| crystal | symmetry | system | observed | functional | remark | result |
|---|---|---|---|---|---|---|
| antifluorite lithium selenide | - | - | volume 18.05 Å³/atom (diffraction) | revPBE | - | average volume per atom 19 Å³ per atom |
| cubic Laves phase LaRh2 | - | - | - | BEEF-vdW | - | formation energy -0.7 eV per atom |
| cubic potassium tantalate | - | single point on the r2SCAN geometry | smallest direct gap 4.35 eV (single crystal, spectroscopic ellipsometry) | DD-r²SCANH with spin-orbit coupling | - | calculated Eg^dir 4.69 eV |
| MnPd | #221 | - | volume 15.63 Å³/atom (diffraction) | DFT (PBE) | - | average volume per atom 15 Å³ per atom |
| carbon (C) | #227 | - | refractive index 2.42 (diamond, at 514.5 nm); C (graphite, P63/mmc): size of the birefringence 0.5 (single crystal) | DFT (PBE) | of the electrons alone, at long wavelengths | optical index n 2.42; optical anisotropy Δn 0.000 |
| Na2MnGe2Se6 | I4/mcm | - | volume 26.19 Å³/atom (153 K, diffraction) | B3LYP | - | average volume per atom 30 Å³ per atom |
| alpha-tantalum hemicarbide | #164 | - | formation enthalpy -213.4 kJ/mol (hexagonal, 298 K) | PBE0 | - | formation energy -0.8 eV per atom |
| AlN3Ti4 | #194 | - | - | revPBE | - | C33 354 GPa; C44 151 GPa; C66 148 GPa |
| barium orthovanadate (Ba3V2O8) | #166 | - | a = 5.78, c = 21.34 Å (single crystal, 298 K) | r2SCAN meta-GGA | - | length of lattice vector a 5.791 Å; lattice parameter c 21.347 Å |
| α-tellurium dioxide | - | - | formation enthalpy -77.69 kcal/mol (298 K) | r2SCAN meta-GGA | - | formation energy -1.1 eV per atom |
| zircon-type LuPO4 | I41/amd | - | C33 382 GPa (Brillouin scattering), C44 84.6 GPa (Brillouin scattering), C66 21.7 GPa (Brillouin scattering) | r²SCAN0 | - | C33 416 GPa; C44 89.9 GPa; C66 23.7 GPa |
| magnesium aluminate spinel | #227 | - | volume 9.45 Å³/atom (diffraction) | r²SCAN, at 300 K with vibrations | - | average volume per atom 10 Å³ per atom |